Calculated properties

r²SCAN+rVV10 gives tetragonal V4Zn5 [I4/mmm] a B_0 of 118 GPa.
r2SCAN gives tetragonal CaNi4Sb2 [I4/mcm] a B_0 of 125 GPa.
r2SCAN predicts that cubic Mn [P4132] has a B_0 of 69 GPa. In experiments on Mn (I-43m), the bulk modulus is 131 GPa (powder, X-ray diffraction in a diamond anvil cell to 42 GPa).
r2SCAN gives cubic Co6AlGe [Fm-3m] a B_0 of 166 GPa.
r2SCAN gives Y3Ru [Pnma] a B_0 of 62 GPa.
r2SCAN gives BaFe2Si2 [I4/mmm] a B_0 of 53 GPa.
r²SCAN+U gives trilayer nickelate La4Ni3O8 a B_0 of 142 GPa. In experiments on La4Ni3O8 (I4/mmm), the bulk modulus is 134 GPa (synchrotron powder XRD in a diamond anvil cell).
r2SCAN gives orthorhombic Pd2Te [Pnma] a B_0 of 111 GPa.